- tetragonal sodium aluminum fluoride (Na2AlF5) in P4/mmm: r²SCAN+rVV10 average volume per atom 12.9 Å³/atom
- hexagonal LiBeBO3 in P-6c2: r2SCAN meta-GGA average volume per atom 8.5 Å³/atom [experimental value: LiBeBO3 (P-1): volume = 8.54 Å³/atom (293 K, diffraction)]
- trigonal Ti2CCl2 in P-3m1: rev-vdW-DF2 average volume per atom 15.4 Å³/atom
- NaBF4 in Pmn21: r2SCAN meta-GGA average volume per atom 11.8 Å³/atom [experimental value: NaBF4 (Cmcm): volume = 12.11 Å³/atom (diffraction)]
- tetragonal Nb-Os-Ir compound NbOs2Ir in P4/mmm: r2SCAN meta-GGA average volume per atom 14.8 Å³/atom
- Tm2MgPt2 in P4/mbm: DFT (PBE) average volume per atom 21.6 Å³/atom
- orthorhombic Ag2BaSiTe4 in I222: r2SCAN meta-GGA average volume per atom 32.6 Å³/atom
- BeGa2O4 in Pm: r2SCAN meta-GGA average volume per atom 11.2 Å³/atom
- rhombohedral lithium chromium vanadium chloride (LiCrVCl6) in R3: r²SCAN+rVV10 average volume per atom 20.8 Å³/atom
- trigonal PaO2I in P-3m1: r²SCAN+rVV10 average volume per atom 20.1 Å³/atom
- rhombohedral iron titanium oxide (Fe7TiO12) in R-3m: r²SCAN+U average volume per atom 10.8 Å³/atom
- monoclinic strontium manganese niobium oxide (Sr2MnNbO6) in C2/m: r2SCAN meta-GGA average volume per atom 12.5 Å³/atom
- rhombohedral magnesium thioaluminate (MgAl2S4) in R-3m: DFT (PBE) average volume per atom 22.6 Å³/atom [experimental value: MgAl2S4 (Pnma): volume = 19.10 Å³/atom (diffraction)]
- orthorhombic sodium palladium telluride (Na2PdTe2) in Immm: HSE06 hybrid DFT average volume per atom 27.5 Å³/atom
- trigonal Hf2CH in P3m1: r2SCAN meta-GGA average volume per atom 12.6 Å³/atom
- triclinic Cs4Pb3P4S15 in P1: r2SCAN meta-GGA average volume per atom 30.4 Å³/atom
- monoclinic nitrogen sesquioxide (N2O3) in P21/m: r²SCAN+D4 average volume per atom 14.6 Å³/atom [experimental value: N2O3 (P212121): volume = 14.18 Å³/atom (diffraction)]
- NaCrH4 in R3: r2SCAN meta-GGA average volume per atom 12.7 Å³/atom
- LiZrPtIn in F-43m: DFT (PBE) average volume per atom 17.5 Å³/atom
- U2Si in P-3m1: r2SCAN meta-GGA average volume per atom 20.5 Å³/atom
- Rb2Ba2V3F12 in P-3: r²SCAN+rVV10 average volume per atom 14.6 Å³/atom
- low cristobalite (silicon(IV) oxide): r2SCAN meta-GGA average volume per atom 14.3 Å³/atom [experimental value: volume = 14.27 Å³/atom (diffraction)]
- monoclinic FeIBr2 in C2/c: r2SCAN meta-GGA average volume per atom 28.5 Å³/atom
- monoclinic lithium zinc aluminum sulfide (Li2ZnAl2S5) in P21: r²SCANh average volume per atom 19.8 Å³/atom